First-principles data

Be2 Ge1 Nb1 Si1 Y1 (space group No. 156), superlattice, 1/1 stacking; PET-OMAD-S (machine-learned potential); average volume per atom: 15 A^3/atom
Al2 In4 N1 P1 Sb4 (space group No. 115), superlattice, 1/1 stacking; DFT (PBEsol); average volume per atom: 27 A^3/atom
WMoSe2Te2 (space group P3m1); PBE+rVV10L; average volume per atom: 23 A^3/atom
Cr1 Mo1 N4 W2 (space group No. 187), superlattice, 2/2 stacking; DFT (PBEsol); average volume per atom: 10 A^3/atom
Cd1 S1 Se1 Zn1 (space group No. 115), superlattice, 2/2 stacking; MACE-MPA-0 (machine-learned potential); average volume per atom: 25 A^3/atom
Al3 Sn1 (space group No. 139); r2SCAN meta-GGA; average volume per atom: 19 A^3/atom
Ba6 Bi2 N1 P1 (space group No. 164), superlattice, 1/1 stacking; PBE+D4; average volume per atom: 39 A^3/atom
Ge1 Hf1 O8 Si2 (space group No. 44), superlattice, 1/1 stacking; DFT (PBEsol); average volume per atom: 9 A^3/atom
Co1 Mn1 Ni2 Pd2 Pt2 (space group No. 47), superlattice, 2/2 stacking; DFT (PBEsol); average volume per atom: 13 A^3/atom
S3 Te1 Zr2 (space group No. 5); DFT (PBEsol); average volume per atom: 31 A^3/atom
Cd2 Mg2 Se1 Te3 (space group No. 25); PET-OMat-S (machine-learned potential); average volume per atom: 34 A^3/atom
Ge1 Ni2 Si1 (space group No. 4); MACE-MPA-0 (machine-learned potential); average volume per atom: 12 A^3/atom
Ag1 Co1 Cu1 Ni1 Sn4 (space group No. 6), superlattice, 2/2 stacking; DFT (PBE); average volume per atom: 20 A^3/atom
Ba1 O4 Sr1 (space group No. 38), superlattice, 1/1 stacking; DFT (PBEsol); average volume per atom: 19 A^3/atom
CuAu-ordered Ga$_{2}$PAs; DFT (PBEsol); average volume per atom: 21 A^3/atom
As1 Ga4 P2 Sb1 (space group No. 6), superlattice, 2/2 stacking; PET-OMAD-S (machine-learned potential); average volume per atom: 23 A^3/atom
Ag3 Li1 (space group No. 194); DFT (PBEsol); average volume per atom: 16 A^3/atom
As1 In4 N2 Sb1 (space group No. 25), superlattice, 2/2 stacking; MACE-MPA-0 (machine-learned potential); average volume per atom: 23 A^3/atom
C1 Hf4 N1 (space group No. 119); MACE-MPA-0 (machine-learned potential); average volume per atom: 16 A^3/atom
Nb1 Pd1 Si3 Ti2 V1 (space group No. 25), superlattice, 1/1 stacking; DFT (PBEsol); average volume per atom: 14 A^3/atom
ZrTiCl2F2 (space group P-6m2), 1 + 1 superlattice; DFT-LDA; average volume per atom: 20 A^3/atom
C1 Nb1 S1 Ta1 (space group No. 44); DFT (PBEsol); average volume per atom: 13 A^3/atom
WB4 (space group Immm); r2SCAN meta-GGA; average volume per atom: 9 A^3/atom; vs measured: WB4 (P63/mmc): volume 7.42 Å³/atom (diffraction)
Co1 Fe1 P1 S1 Sb2 (space group No. 6), superlattice, 1/1 stacking; PET-OMat-S (machine-learned potential); average volume per atom: 17 A^3/atom